HSE06+D3(BJ) run on C6Al2Cl10N2S4 (P-1) finished: volume = 21.7 Å³/atom; vs experimental value: volume = 22.63 Å³/atom (293 K, diffraction)
HISS run on MgZr2Pt9 (P4/mmm) finished: volume = 15.6 Å³/atom
r2SCAN+rVV10 run on Cr6SnP (Pm-3) finished: volume = 12.3 Å³/atom
HSE06 hybrid DFT run on Ta2TiMoSi4 (Pmm2), +1% uniaxial strain along [010], other dimensions held finished: density of states within about 0.2 eV of the Fermi level = 0.299 states/eV per atom, energy relative to the unstrained cell = 1.784 meV/atom, uniaxial stress, positive in tension = 3.665 GPa